Calculated properties

When a TaCu(11-20) slab (R-3m) (6.9 Å film) is calculated with WC (remark: doubtful: it includes the strain energy of another functional's geometry), the E_surf is 2.2 J/m2.
When an YInN2(001) slab (I4_1/amd) (9.3 Å film) is calculated with HSE06 (remark: doubtful: the step to a band edge, which was taken from another method's bands, may not hold here), the electron affinity χ is 3.5 eV.
When a CsCl-type cesium iodide(110) slab (Pm-3m) (15.9 Å film) is calculated with PBE+D3(BJ), the valence band maximum below the vacuum level is 4.9 eV. Measurements on CsI (Pm-3m) find an ionisation energy of 6.45 eV (photoelectric threshold).
We ran LDA on Sb substituting for Ge (site 2 of 3) in Ge3Si3N8 (Cc) (1 in 6) (remark: doubtful: it includes the strain energy of another functional's geometry) and found that its substitution energy is 3.9 eV.
We ran PBE0 on germanium incorporated on the indium sublattice (site 1 of 3) in ordered Sc0.5In0.5N (P3m1) (1 in 9) and found that its calculated energy of the lowest unoccupied state relative to the highest occupied state is 0.000 eV.
We ran PBEsol on TaVC (P3m1) and found that its near-Fermi-level density of states (DOS, window half-width ≈ 0.2 eV) is 0.409 states/eV per atom and its Fermi-surface average of v_F is 2.517 10⁵ m/s.
When an ordered Hf0.5Zr0.5O2(010) slab (P2_1/m) (5.4 Å film) is calculated with HSE06@PBE, the calculated VBM–CBM gap is 5.0 eV.
We ran PET-MAD-S 1.6 (machine-learned potential) on a Zr2CN(110) slab (P4/mmm) (4.6 Å film) and found that its E_surf is 1.8 J/m2.
When a Sn4GeSeTe4(11-20) slab (R3m) (4.3 Å film) is calculated with r²SCAN, the valence band maximum below the vacuum level is 4.9 eV.
We ran PBE on carbon incorporated on the nitrogen sublattice in rock-salt hafnium mononitride (1 in 16) and found that its lattice parameter a is 4.555 angstrom, its average bond length at the dopant site (6 nearest neighbors) is 2.256 angstrom and its relative variation of the volume per atom is 0.446 %.
When Tl3Al3P3SbAs2 (P31m) is calculated with PBEsol, the mixing energy relative to TlAlPAs and TlAlPSb in the P3m1 structure is -3.132 meV per atom.
We ran vdW-DF-C09 on CuAu-type NiPt and found that its near-Fermi-level density of states (DOS, window half-width ≈ 0.2 eV) is 1.517 states/eV per atom, its Fermi-surface average of v_F is 3.127 10⁵ m/s, its degree of spin polarisation around E_F is -46.94 % and its maximum local spin moment is 0.697 μ_B. Measurements on Ni0.5Pt0.5 (alloy, Fm-3m) find an ordered moment of 0.28 μB (for Ni, magnetic diffuse neutron scattering).
When O substituting for N (next to 2 Hf and 4 Ti) in HfTi3N4 (C2/m) (12.5% O) is calculated with PBEsol, the lattice parameter a is 10.02 angstrom, the cell length b is 3.039 angstrom, the lattice constant c is 5.287 angstrom, the average bond length at the dopant site (6 nearest neighbors) is 2.232 angstrom and the relative variation of the volume per atom is 0.388 %.
When the (001) surface of Ga2Al2GeO8 (C2/m) (22.9 Å film) is calculated with r²SCAN, the mean nearest-neighbour distance is 1.825 angstrom, the slab thickness d between the centres of the outermost atoms is 22.12 angstrom and the separation of the closest pair of atoms is 1.731 angstrom.
When a BaCr2As2(101) slab (I4/mmm) (7.6 Å film) is calculated with PBEsol (remark: not the ground state; doubtful), the work function Φ is 3.6 eV.
When a Ga2AlP2Sb(11-20) slab (P3m1) (8.0 Å film) is calculated with PBE+D3, the calculated VBM–CBM gap is 0.9 eV.
When a neutral missing arsenic atom (site 2 of 4) in GaAl5As6 (Pmm2) (24-atom cell, from the pure elements) is calculated with PBE, the E_form is 3.7 eV.
When a fluorite-type platinum dialuminide(111) slab (Fm-3m) (13.6 Å film) is calculated with PBE, the near-Fermi-level density of states (DOS, window half-width ≈ 0.2 eV) is 0.456 states/eV per atom.
We ran r²SCAN on RuNi (R-3m) and found that its near-Fermi-level density of states (DOS, window half-width ≈ 0.4 eV) is 1.319 states/eV per atom.
We ran WC on aluminum incorporated on the platinum sublattice in a sheet of platinum(IV) sulfide (25% Al) (remark: doubtful: the moment doesn't fit the electron count, so bands are partly filled on this k-mesh) and found that its total spin magnetic moment of the cell is 0.564 μ_B and its maximum local spin moment is 0.049 μ_B.
When PbZr2SnO8 (Cmm2) is calculated with PBE (remark: doubtful: it includes the strain energy of another functional's geometry), the mixing energy relative to PbSn3O8 and PbZr3O8 in the Cmmm structure is 19.54 meV per atom.
We ran GFN1-xTB (tight binding) on ordered PbTe0.75Se0.25 (Pm-3m) and found that its Γ-point frequency of the computational cell's topmost phonon branch is 107.3 1/cm.
We ran HSE06@PBE on InAlGaN3 (Pmm2) and found that its calculated widest gap in the density of states around E_F is 2.132 eV and its calculated energy of the lowest unoccupied state relative to the highest occupied state is 2.132 eV.
We ran PBEsol on the (10-10) surface of Sc2AlN3 (P-3m1) (10.8 Å film) (remark: doubtful: it includes the strain energy of another functional's geometry) and found that its E_surf is 3.1 J/m2.